At the r2SCAN level, SrLaScHfO6 in Pc shows an atomic volume of 13.5 Å3/atom.
According to HSE06, ZrPb$_3$O$_8$ in C2/c has an atomic volume of 13.2 Å3/atom.
At the rev-vdW-DF2 level, HfBa$_2$Se$_2$S$_2$ in I4/mmm shows an atomic volume of 28.5 Å3/atom.
At the r2SCAN+rVV10 level, KTi2W5Bi in P4/nmm shows an atomic volume of 20.6 Å3/atom.
According to r2SCAN, ZnO in Pmmn has an atomic volume of 11.1 Å3/atom. Experimentally, ZnO (P63mc) has a volume of 11.90 Å³/atom (293 K, diffraction).
According to r2SCAN+U+rVV10, VO$_2$(OH) (metavanadic acid) in P2$_1$/c has an atomic volume of 9.9 Å3/atom.
At the HSEsol level, K2Si4O9 in P63/m shows an atomic volume of 11.8 Å3/atom. Experiment gives K2Si4O9 (P63/m) a volume of 12.00 Å³/atom (diffraction).
At the r2SCAN+rVV10 level, Na$_8$Li$_2$H(CH$_3$)(CN$_2$)$_4$ in P$\bar{1}$ shows an atomic volume of 11.7 Å3/atom.
At the r2SCAN level, AgTa3Se6 in Cmc21 shows an atomic volume of 23.6 Å3/atom.
According to r2SCAN, Sc$_4$BaK$_3$AsSe$_7$ in Cm has an atomic volume of 26.4 Å3/atom.
At the r2SCAN level, ZrCuKTeSe$_2$ in Pnma shows an atomic volume of 26.9 Å3/atom.
At the r2SCAN+rVV10 level, Au$_3$YTe$_3$ in R$\bar{3}$ shows an atomic volume of 26.6 Å3/atom.
According to r2SCAN, ZrCeAs$_2$ in R$\bar{3}$m has an atomic volume of 23.6 Å3/atom.
According to r2SCAN+U, Pb$_2$BaF$_6$ in I4/mmm has an atomic volume of 18.1 Å3/atom.
At the r2SCAN level, VS (vanadium monosulfide) in Imm2 shows an atomic volume of 17.4 Å3/atom. Experiment gives VS (P63/mmc) a volume of 14.21 Å³/atom (diffraction).
According to HSE06, Ba2SrIn2O6 in I4/mmm has an atomic volume of 16.5 Å3/atom.
At the r2SCAN+rVV10 level, Ga$_{30}$Th$_{10}$La$_2$Cs$_5$ in P6/mmm shows an atomic volume of 28.5 Å3/atom.
According to r2SCAN, NbTa$_2$C$_3$ in Cmcm has an atomic volume of 11.1 Å3/atom.
At the r2SCAN level, Ir$_4$Fe$_2$MgSc in P4/mmm shows an atomic volume of 14.5 Å3/atom.
According to r2SCAN, Nb$_2$RhBa$_2$TlO$_9$ in P$\bar{3}$m1 has an atomic volume of 13.3 Å3/atom.
According to r2SCAN, In$_{16}$PtSb$_{15}$ in I$\bar{4}$m2 has an atomic volume of 34.7 Å3/atom.
According to r2SCAN, AlBeNd$_3$S$_7$ in P6$_3$ has an atomic volume of 21.6 Å3/atom.
At the r2SCAN level, Mn2TiGe in Fm-3m shows an atomic volume of 14.0 Å3/atom.
According to r2SCAN, Ta2W2C3 in Pmc21 has an atomic volume of 11.7 Å3/atom.
At the r2SCAN level, Tc$_2$Mo$_2$NbTaTi in R3m shows an atomic volume of 15.9 Å3/atom.
At the r2SCAN+rVV10 level, Cd$_7$Hg$_7$GdLiTe$_8$Se$_8$ in P1 shows an atomic volume of 31.0 Å3/atom.
According to r2SCAN, ZnTa$_5$ in P2$_1$/m has an atomic volume of 17.4 Å3/atom.
At the r2SCAN level, Fe$_2$ScGe in I4/mmm shows an atomic volume of 14.8 Å3/atom.
According to r2SCAN+rVV10, NaBNH$_5$ (sodium amidoborane) in Pbca has an atomic volume of 8.8 Å3/atom. In the lab, it shows a volume of 9.50 Å³/atom (173 K, diffraction).
According to r2SCAN+rVV10, Sr$_{12}$Tl$_6$NaCsO$_{16}$ in P3m1 has an atomic volume of 19.6 Å3/atom.
According to r2SCAN, Ni$_6$WHf in P6$_3$/mmc has an atomic volume of 12.1 Å3/atom.
At the r2SCAN level, SmTaON2 in P212121 shows an atomic volume of 12.7 Å3/atom.